DFT results

When unstrained Ca2GeO4 (Pnma) is measured, the volume is 14.46 Å³/atom (295 K, diffraction). DFT-LDA predicts that K2NiF4-type calcium orthogermanate (biaxially strained by -0.75% in the (001) plane) has a volume of 11 Å³ per atom.

PET-OMat-S (machine-learned potential) predicts that CaPt₂ZnGa in P4/nmm has a volume of 19 Å³ per atom.

DFT (PBEsol) predicts that NaScAg2Cl6 in R3 (at 1.5 GPa) has a volume of 22 Å³ per atom.

r2SCAN meta-GGA predicts that W₃Pd₂ in I4/mmm (biaxially strained by +2% in the (110) plane) has a volume of 15 Å³ per atom.

PET-OMat-S (machine-learned potential) gives CePt₄In in F4̄3m (biaxially strained by +1% in the (001) plane) a volume of 19 Å³ per atom.

HSE12s predicts that Ca3CuN2O in P4/mmm has a volume of 15 Å³ per atom.

rev-vdW-DF2 gives AlSCl in R3m (-0.8% uniaxial strain along [11-20]) a volume of 23 Å³ per atom.

HSE06 hybrid DFT predicts that Fe₄IrPdGe₂ in P4̄m2 (remark: doubtful: it relaxed to a cell whose proportions differ from the given one's by over 8%) has a volume of 13 Å³ per atom.

DFT (PBEsol) gives In₂Ga₃AlAs₆ in P2 a volume of 24 Å³ per atom.

DFT (PBEsol) predicts that MnIn₂Al₆ in P6̄2c has a volume of 18 Å³ per atom.

In the lab, C5H6N2O5 (P-1) at ambient pressure shows a volume of 9.51 Å³/atom (298 K, diffraction). rVV10 gives C₅H₆N₂O₅ in P1̄ (at 3 GPa) a volume of 8 Å³ per atom.

DFT (PBEsol) predicts that In₄HgTe₃ in Cmmm has a volume of 29 Å³ per atom.

r2SCAN meta-GGA gives Al4PAsSb2 in Cm (-3% uniaxial strain along [001]) a volume of 25 Å³ per atom.

As measured, In2Si2O7 (C2/m) at ambient pressure has a volume of 11.89 Å³/atom (300 K, diffraction). MACE-MPA-0+D3(BJ) (machine-learned potential) gives thortveitite-type indium disilicate (at 10 GPa) a volume of 12 Å³ per atom.

r²SCAN+rVV10 gives CoCu₆Al₇ in P2/m a volume of 13 Å³ per atom.

r2SCAN meta-GGA predicts that H₄CoNBr₃ in P6₃ has a volume of 17 Å³ per atom.